Computed values

monoclinic MgSiO3 in C2/m, +2.25% uniaxial strain parallel to [010]; r2SCAN+D3(BJ)-ATM; mean atomic volume 10.0 Å³ per atom; vs experiment: unstrained MgSiO3 (Pbca): volume 10.41 Å³/atom (diffraction)